According to HSE06@PBE, AlGaSe3 [R32] (remark: doubtful: the step to a band edge, which was taken from another method's bands, may not hold here) has a computed smallest valence-to-conduction band gap at the same k-point of 1.004 eV.

At the PBEsol level, ordered In$_{0.5}$Ga$_{0.25}$Al$_{0.25}$As$_{0.75}$P$_{0.25}$ [Cm] (+2.4% biaxial strain in the (001) plane, other dimensions held) shows a computed smallest valence-to-conduction band gap at the same k-point of 0.225 eV.

At the HSE06@PBE level, SnGeSi$_{4}$O$_{12}$ [C2] (-2.4% biaxial strain in the (001) plane, other dimensions held) shows a computed smallest valence-to-conduction band gap at the same k-point of 5.757 eV.

According to PBEsol, Ge$_{3}$Si$_{3}$N$_{8}$ [Pm] has a computed smallest valence-to-conduction band gap at the same k-point of 3.255 eV.

According to GLLB-SC, SiO2 [P6222] (+2% uniaxial strain along [0001]) has a computed smallest valence-to-conduction band gap at the same k-point of 9.857 eV. In experiments on unstrained SiO2 (P42/mnm), the optical gap is 8.75 eV (single crystal, 290 K, optical absorption threshold).

At the GW (G₀W₀@PBE) level, GeSi$_{5}$ [Imm2] (+3% uniaxial strain along [001], other dimensions held) shows a computed smallest valence-to-conduction band gap at the same k-point of 1.649 eV.

At the HSE06@PBE level, vacancy-ordered double perovskite Cs2PbCl6 [Fm-3m] shows a computed smallest valence-to-conduction band gap at the same k-point of 2.552 eV.

According to GW (G₀W₀@PBE), cubic HfO2 [Fm-3m] has a computed smallest valence-to-conduction band gap at the same k-point of 5.418 eV. In the lab, HfO2 (phase not stated) shows a smallest direct gap of 5.9 eV.

According to HSE06, TiSi$_{2}$O$_{6}$ [C2] (on the lattice of SnSi2O6) has a computed smallest valence-to-conduction band gap at the same k-point of 6.240 eV.

At the HSE06 level, β-HgS [F-43m] shows a computed smallest valence-to-conduction band gap at the same k-point of 0.247 eV. Measurements on HgS (F-43m) find an optical gap of 0.54 eV (film, absorption edge from transmission and reflection).

According to PBE0@PBE, Y2O3 [P21/m] (+1.5% biaxial strain in the (010) plane, other dimensions held) has a computed smallest valence-to-conduction band gap at the same k-point of 5.336 eV. Experiment gives unstrained Y2O3 (Ia-3) a band gap of 5.6 eV (approximate value).

At the SCAN level, Cd$_{2}$BaP$_{2}$ [P-3m1] (on the lattice of BaCd2As2) shows a computed smallest valence-to-conduction band gap at the same k-point of 0.764 eV. Measurements on unstrained Cd2BaP2 (P-3m1) find a band gap of 1.46 eV (powder, photoluminescence).

According to r²SCAN, ZrTiBa$_{2}$O$_{6}$ [P4/mmm] (on the lattice of Pb2TiZrO6) has a computed smallest valence-to-conduction band gap at the same k-point of 2.888 eV.

At the revPBE+D3(BJ) level, GeSi$_{3}$O$_{8}$ [C2/m] (+0.5% biaxial strain in the (100) plane) shows a computed smallest valence-to-conduction band gap at the same k-point of 3.631 eV.

According to PBEsol, Zn3S2Se [Imm2] (-2% biaxial strain in the (010) plane) has a computed smallest valence-to-conduction band gap at the same k-point of 1.683 eV.

At the HSE06@PBE level, schuetteite (Hg$_{3}$SO$_{6}$) [P3$_{1}$21] shows a computed smallest valence-to-conduction band gap at the same k-point of 2.198 eV.